{"formula": "4H-SiC", "case": "-1.2% biaxial strain in the (0001) plane", "xc": "PBEsol", "lowest optical phonon at the zone centre (negative if imaginary) [cm⁻¹]": 188.3, "mean electronic relative permittivity": 7.169, "long-wavelength refractive index (mean over directions)": 2.678, "birefringence (extraordinary less ordinary index)": 0.077, "experimental value": "SiC (4-layer polytype, P63mc): size of the birefringence 0.0543 (doped, at 584 nm, interference fringes in a prism); unstrained SiC (4H, P63mc): electronic permittivity 6.56 (in the basal plane), refractive index 2.64 (at 600 nm)"}
{"formula": "HfZrO4", "sg": "P-4m2", "case": "-0.8% biaxial strain in the (001) plane", "xc": "LDA", "mean electron effective mass [electron masses]": 0.85}
{"formula": "Na2FBr", "sg": "Pmmn", "case": "-2.4% biaxial strain in the (100) plane, other dimensions held", "xc": "CHGNet 0.3.0 (machine-learned potential)", "energy relative to the unstrained cell [meV/atom]": 5.669, "mean in-plane stress, positive in tension [GPa]": -1.806}
{"formula": "Fe2PBr", "sg": "R3m", "xc": "SevenNet-l3i5 (machine-learned potential)", "remark": "without LO-TO splitting", "highest zone-center phonon frequency [cm⁻¹]": 465}
{"formula": "InB7N8", "sg": "Imm2", "xc": "MACE-MPA-0 (machine-learned potential)", "remark": "doubtful: it includes the strain energy of another functional's geometry", "formation energy [eV per atom]": -0.53}
{"formula": "SnGe3Te4", "sg": "Cm", "case": "+2.4% biaxial strain in the (001) plane", "xc": "MACE-MPA-0 (machine-learned potential)", "energy relative to the unstrained cell [meV/atom]": 3.865, "mean in-plane stress, positive in tension [GPa]": 0.847}
{"formula": "Cu2AgIn", "sg": "F-43m", "xc": "PBEsol", "formation energy [eV per atom]": 0.07}
{"formula": "Ta4HfNbC2N4", "sg": "P3m1", "xc": "PBEsol", "density of states within about 0.4 eV of the Fermi level [states/eV per atom]": 0.460}
{"formula": "Sr2ZrTiO6", "sg": "Fm-3m", "xc": "rigid-ion Morse (force field)", "volume [Å³ per atom]": 13.1}
{"formula": "LiLaAg2", "sg": "P4/mmm", "xc": "PET-OMAD-S (machine-learned potential)", "remark": "without LO-TO splitting", "highest zone-center phonon frequency [cm⁻¹]": 219}
{"formula": "matlockite (PbFCl)", "xc": "GW (G0W0 from LDA)", "computed band gap [eV]": 5.35, "experimental value": "band gap 5.2 eV (single crystal, reflection spectroscopy)"}
{"formula": "HfO2", "sg": "P4_2/nmc", "case": "+2% biaxial strain in the (001) plane", "xc": "LDA", "mean electronic relative permittivity": 5.065, "experimental value": "unstrained HfO2 (phase not stated): electronic permittivity 4 (refractive index squared)"}
{"formula": "AlBNP", "sg": "P3m1", "case": "+2% biaxial strain in the (0001) plane, other dimensions held", "xc": "LDA", "computed band gap [eV]": 1.14}
{"formula": "V2NbMoO8", "sg": "Cmmm", "xc": "PBEsol", "net magnetic moment [μB per atom]": 0.30}
{"formula": "InCuTa2O6", "sg": "R32", "case": "on the lattice of LiCuTa2O6", "xc": "PBE", "computed band gap [eV]": 0.00}
{"formula": "WGeSi", "sg": "Cm", "xc": "PBEsol", "volume [Å³ per atom]": 14.1}
{"formula": "SnSiO4", "sg": "Pc", "case": "-2% biaxial strain in the (001) plane", "xc": "TPSS", "mean electron effective mass [electron masses]": 0.63}
{"formula": "GeHfO4", "sg": "F-43m", "xc": "PBEsol", "shear modulus (Hill average) [GPa]": 17.95, "Young's modulus (Hill average) [GPa]": 50.87, "elastic constant C11 [GPa]": 117.6, "elastic constant C12 [GPa]": 94.36, "elastic constant C44 [GPa]": 24.01, "Poisson's ratio (Hill average)": 0.417}
{"formula": "Sc2InGaO6", "sg": "P-3m1", "case": "+0.75% uniaxial strain along [0001]", "xc": "PBE", "remark": "without LO-TO splitting", "highest zone-center phonon frequency [cm⁻¹]": 629}
{"formula": "InScN2", "sg": "P3m1", "xc": "LDA", "shear modulus (Hill average) [GPa]": 46.50, "Young's modulus (Hill average) [GPa]": 125.8, "elastic constant C11 [GPa]": 232.5, "elastic constant C12 [GPa]": 131.6, "elastic constant C13 [GPa]": 112.5}
{"formula": "GeSi2N4", "sg": "R3m", "case": "-1.2% uniaxial strain along [1-100]", "xc": "PBE", "remark": "doubtful", "hole mass (harmonic mean over directions) [m_e]": 0.843}
{"formula": "Si11C", "sg": "Pm", "case": "+1% biaxial strain in the (001) plane, other dimensions held", "xc": "PBE", "density of states within about 0.4 eV of the Fermi level [states/eV per atom]": 0.064, "energy relative to the unstrained cell [meV/atom]": 2.564, "mean in-plane stress, positive in tension [GPa]": 2.224}
{"formula": "Mg2AuAg", "sg": "Fm-3m", "xc": "revPBE", "volume [Å³ per atom]": 18.7}
{"formula": "As5SbSe2Te7", "sg": "P3m1", "xc": "r2SCAN+rVV10", "computed smallest direct gap [eV]": 0.147}